First-principles data

Task: estimate the MACE-MPA-0 (machine-learned potential) result for Ta$_{3}$NbCr$_{8}$ [P3m1, no. 156].
Answer: G$_{Hill}$ 75.54 GPa, isotropic Young's modulus in the Voigt–Reuss–Hill (VRH) scheme 203.0 GPa, highest Γ-point phonon frequency of the simulation cell 260.5 cm⁻¹, mixing enthalpy with respect to P63/mmc TaCr$_{2}$ and P63/mmc NbCr$_{2}$ 1.821 meV atom⁻¹, polycrystalline Poisson's ratio ν (Hill average) 0.344 and polycrystalline longitudinal elastic wave velocity v$_{l}$ 5.524 km/s

Task: estimate the GGA-PBEsol result for In$_{2}$GaP$_{3}$ [Imm2, no. 44].
Answer: atomic volume 23.5 A^3/atom

Q: What does GGA-PBE give for an ultrathin sheet of Ge$_{4}$H (with Cl for the outermost H)?
A: The work function φ is 5.90 eV.

Task: estimate the GGA-PBE result for the neutral Sb vacancy in In$_{4}$Sb$_{3}$As [P$\bar{4}$3m, no. 215] (32-atom cell, from the pure elements) (remark: doubtful).
Answer: E$_{f}$ 1.96 eV

Task: estimate the SevenNet-l3i5 (machine-learned potential) result for the xenotime yttrium phosphate (110) surface [I4$_{1}$/amd, no. 141] (4.9 Å film).
Answer: surface energy σ 0.83 J m⁻²

Q: What does PBE+D3 give for the Cd$_{2}$HgF$_{6}$ (100) surface [Immm, no. 71] (5.8 Å film)?
A: The electron affinity χ is 4.38 eV.

Q: What does GGA-PBEsol give for InBAl8As6Sb4 [Pm]?
A: The mixing enthalpy with respect to R3m BAl$_{4}$As$_{3}$Sb$_{2}$ and R3m InAl$_{4}$As$_{3}$Sb$_{2}$ is -15.96 meV atom⁻¹.

Task: estimate the optB88-vdW result for O on the C site in Zr$_{4}$Al$_{2}$CN [P$\bar{3}$m1, no. 164] (1 in 4) (remark: doubtful: it includes the strain energy of another functional's geometry).
Answer: ΔE$_{sub}$ -3.76 eV

Q: What does GGA-PBEsol give for the tetragonal diiron boride (101) surface (8.0 Å film)?
A: The surface energy σ is 3.12 J m⁻².

Q: What does PBE+D3(BJ) give for P on the S site (site 2 of 2) in 4H-tin disulfide (1 in 16) (remark: doubtful)?
A: The total spin moment per cell is 0.904 Bohr magnetons.

Q: What does HSE06@PBE give for the neutral Se vacancy (site 1 of 2) in epsilon-gallium selenide (32-atom cell)?
A: The theoretical occupied-unoccupied gap is 0.664 eV.

Q: What does GGA-PBE give for tungsten (W) [Im$\bar{3}$m, no. 229]?
A: The atomic volume is 16.1 A^3/atom.
In experiments on it, the volume is 15.85 Å³/atom (298 K, diffraction).